Pb2Nb2O3(SeO3)4 (C2/c): theory against experiment

### Volume
| source | value | notes |
|---|---|---|
| DFT-PBE | 16.56 Å³/atom | calculated |
| DFT-HSE06 | 15.96 Å³/atom | calculated |
| vdW-DF-cx | 15.54 Å³/atom | calculated |
| vdW-DF3-opt2 | 15.59 Å³/atom | calculated |
| HSE06+D3 | 15.23 Å³/atom | calculated |
| DFT-r2SCAN | 15.74 Å³/atom | calculated |
| DFT-PBEsol | 15.55 Å³/atom | calculated |
| PBE0 | 15.96 Å³/atom | calculated |
| revTPSS | 15.98 Å³/atom | calculated |
| HSEsol | 15.3 Å³/atom | calculated |
| optB88-vdW | 15.79 Å³/atom | calculated |
| RPBE | 17.8 Å³/atom | calculated |
| r2SCAN0 | 15.49 Å³/atom | calculated |
| DFT (LDA) | 14.77 Å³/atom | calculated |
| lab | 15.45 Å³/atom | 293 K, diffraction |